Computed values

* Pb2GeSSe2 [Immm, no. 71]: PBEsol crystallographic density D_x 7.390 g/cm3, mean nearest-neighbor separation 2.848 angstrom, cell parameter a 4.104 angstrom, unit-cell parameter b 5.918 angstrom, cell parameter along the c axis 12.53 angstrom, average of the 6 shortest interatomic distances from the Ge site 2.852 angstrom
* K2NiF4-type strontium orthostannate [I4/mmm, no. 139], (100) biaxial strain, ε_∥ = +2.4%, ε_⊥ = 0: PBE directionally averaged hole effective mass (harmonic mean) 1.453 m_0, energy relative to the unstrained structure 13.86 meV/atom, half-trace of the in-plane stress tensor (compression negative) 5.554 GPa
* LuNiC2 [Amm2, no. 38]: PBEsol average DOS within approximately ±0.2 eV of the Fermi level 0.275 states/eV per atom, Fermi velocity averaged over the Fermi surface 3.904 10⁵ m/s, direction-averaged Drude plasma frequency 3.297 eV, (ρλ)_avg over directions 20.45 10⁻¹⁶ Ω m²
* Sn2Si3Ge5 [C2], -2% uniaxial strain along [100]: PBEsol energy relative to the unstrained structure 3.220 meV/atom, σ_uniaxial (tensile > 0) -2.081 GPa
* Ni3Ag3Sn2 [Amm2, no. 38], biaxially strained by -3% in the (001) plane: PET-OMat-S (machine-learned potential) V/N 16 A^3/atom
* L10 NiCu: PBEsol crystallographic density D_x 9.403 g/cm3, mean nearest-neighbor separation 2.467 angstrom, cell parameter a 2.467 angstrom, cell parameter along the c axis 3.547 angstrom, average of the 12 shortest interatomic distances from the Cu site 2.481 angstrom
* ScAlBN3 [P3m1]: PBEsol V/N 10 A^3/atom
* ordered In0.5Ga0.5YN2 [I-4, no. 82], at 10 GPa: PET-MAD-S 1.6 (machine-learned potential) V/N 15 A^3/atom
* cubic silver tantalate: GW (G₀W₀@PBE) computed E_g 2.6 eV
* iron(II) sulfide [P6_3/mmc, no. 194]: PBEsol crystallographic density D_x 6.212 g/cm3, mean nearest-neighbor separation 2.276 angstrom, cell parameter a 3.287 angstrom, cell parameter along the c axis 5.023 angstrom, average of the 8 shortest interatomic distances from the Fe site 2.335 angstrom [observed: FeS (troilite, P-62c): density 4.84 g/cm³ (X-ray density)]
* TiTaCAl [R3m]: PBE cell parameter a 3.067 angstrom, cell parameter along the c axis 21.10 angstrom, crystallographic density D_x 7.761 g/cm3, mean nearest-neighbor separation 2.325 angstrom, minimum distance from C to its nearest neighbors 2.108 angstrom, longest C bond length in the first coordination shell 2.183 angstrom
* VSn2Se6 [P-3m1, no. 164]: vdW-DF-C09 computed E_g 0.0 eV
* ScLuTa2O8 [P2, no. 3]: PBEsol directionally averaged hole effective mass (harmonic mean) 2.304 m_0
* RuNiAl3 [I4mm, no. 107]: PW91 average DOS within approximately ±0.2 eV of the Fermi level 0.319 states/eV per atom
* zinc-blende InP [F-43m]: PBEsol V/N 25 A^3/atom [observed: volume 25.03 Å³/atom (diffraction)]
* MnZn4Se5 [R3m, no. 160]: PBEsol crystallographic density D_x 5.170 g/cm3, mean nearest-neighbor separation 2.448 angstrom, cell parameter a 4.010 angstrom, cell parameter along the c axis 49.22 angstrom, average of the 4 shortest interatomic distances from the Mn site 2.492 angstrom [observed: Zn0.8Mn0.2Se (alloy, wurtzite, P63mc): density 5.0685 g/cm³ (X-ray density, X-ray diffraction)]
* NaAlTe2 [I4/mcm, no. 140], +4.5% axial strain in the [100] direction: PBE conduction-band effective mass 0.30 m_0
* NaAuCl2 [P4/mmm, no. 123]: PBE average DOS within approximately ±0.2 eV of the Fermi level 0.131 states/eV per atom
* TiSnS3Se, isolated sheet: PBE average DOS within approximately ±0.2 eV of the Fermi level 0.184 states/eV per atom
* hcp magnesium [P6_3/mmc, no. 194], at 2 GPa: PBE (remark: without LO-TO splitting) maximum zone-center phonon frequency (no LO-TO splitting) 280 cm-1 [observed: Mg (hcp, P63/mmc) at ambient pressure: highest zone-centre phonon 7.23 THz (290 K, Γ3+ mode, from force-constant fit to measured phonon data)]
* Sb7As [R3m, no. 160]: PBE shear modulus (VRH average) 21.12 GPa, isotropic Young's modulus in the Voigt–Reuss–Hill (VRH) scheme 52.58 GPa, elastic tensor component C11 85.08 GPa, elastic tensor component C12 24.03 GPa, elastic tensor component C13 22.12 GPa, elastic tensor component C33 34.05 GPa
* potassium tetrafluoroindate [I-4m2, no. 119]: PET-MAD-S 1.6 (machine-learned potential) (remark: without LO-TO splitting) maximum zone-center phonon frequency (no LO-TO splitting) 537 cm-1
* W2MoSi6 [C222, no. 21], biaxially strained by +1% in the (100) plane: PBEsol energy relative to the unstrained structure 4.214 meV/atom, half-trace of the in-plane stress tensor (compression negative) 5.075 GPa
* ordered In0.5Ga0.5As0.5Sb0.5 [R3m, no. 160], (0001) biaxial strain, ε_∥ = +3.6%, ε_⊥ = 0: MACE-MPA-0 (machine-learned potential) energy relative to the unstrained structure 25.26 meV/atom, half-trace of the in-plane stress tensor (compression negative) 3.547 GPa